Computed values

AgNCO in #63, +0.8% (010) biaxial strain by r²SCAN+D4 => calculated E_gap 2.34 eV [experiment: unstrained AgNCO (Cmcm): optical gap = 4.0 eV (optical)]